Sr3In2O4Te2 (R-3m) (at 3 GPa) was studied in HSE12, where its N(E) within ~0.4 eV of EF equals 0.218 states/eV per atom.
ordered Cs0.5K1.5S (Ibam) was studied in HSE06, where its energy difference ΔE with respect to the P-4m2 ordered configuration equals -9.881 meV atom⁻¹.
Within r2SCAN, Rh3PtCu4 (P2/m) (at 8 GPa) is found to have a N(E) within ~0.2 eV of EF of 0.789 states/eV per atom.
ordered Hg0.5Zn0.5Se0.5Te0.5 (Pmn2_1) was studied in HSE06, where its calculated Eg^dir equals 0.531 eV.
Within vdW-DF, Mn2HgS2Te (Imm2) (remark: not the ground state) is found to have a max. atomic spin moment ms of 4.450 Bohr magnetons.
Ca3SiO (Imma) (-0.5% uniaxial strain along [010]) was studied in PET-OMat-S (machine-learned potential), where its mean atomic volume equals 21.0 A^3/atom. Experimentally, unstrained Ca3SiO (Pnma) has a volume of 20.98 Å³/atom (diffraction).
C4O2Te4 (P21/c) was studied in r2SCAN+D3(BJ), where its calculated energy band gap equals 1.72 eV.
C6I6 (P2_1/c) (-2.25% biaxial strain in the (001) plane, other dimensions held) was studied in TPSSh, where its calculated Eg^dir equals 1.993 eV.
Within r2SCAN+SOC, ordered TaW0.8Mo0.2 (P4/mmm) is found to have a calculated energy band gap of 0.00 eV.
Within r2SCAN+D3(BJ), ordered AgZnAl0.5Ga0.5Se3 (P1) is found to have a directional harmonic mean hole mass ⟨1/mh*⟩⁻¹ of 0.883 mₑ.
Within rVV10, C5H7I2N5 (Pnma) is found to have an E_f of -0.21 eV/atom.
Within PET-OMat-S (machine-learned potential), Pt2CuAl4 (I4/mmm) is found to have a C44 of 25.40 GPa, a Poisson's ratio (Hill) of 0.352, a polycrystalline longitudinal elastic wave velocity vl of 4.336 km/s, a S-wave velocity of the polycrystalline material of 2.072 km/s and a Debye temperature (elastic) of 280.4 K.